Task: estimate the r2SCAN+D3(BJ)+SOC result for Cl6 Cs2 Zr1 in P-3m1, #164 (+0.5% strain applied along the [1-100] axis).
Answer: cell volume per atom 30.4 Å³ per atom
Measurements on unstrained Cl6 Cs2 Zr1 (Fm-3m) find a volume of 31.50 Å³/atom (diffraction).

Q: What does PET-OMat-S (machine-learned potential) give for Ba4Ca3ScSb4 in I-42m?
A: The E_f is -0.82 eV/atom.